tantalum phosphide [I4$_1$md], +1.6% (001) biaxial strain; vdW-DF2 (remark: without LO-TO splitting); highest zone-center phonon: 377 cm⁻¹; vs experiment: unstrained TaP (I41md): highest zone-centre phonon 411 cm⁻¹ (single crystal, Raman at room temperature)
VNa$_2$KO$_4$ [I-42m], pressure: 5 GPa; PBEsol (remark: without LO-TO splitting); highest zone-center phonon: 834 cm⁻¹
magnesium selenate [I-4]; r2SCAN (remark: without LO-TO splitting); highest zone-center phonon: 915 cm⁻¹
ZnCd$_2$PbSe$_4$ [Pm], -2.4% (001) biaxial strain; SevenNet-0 (machine-learned potential) (remark: without LO-TO splitting); highest zone-center phonon: 185 cm⁻¹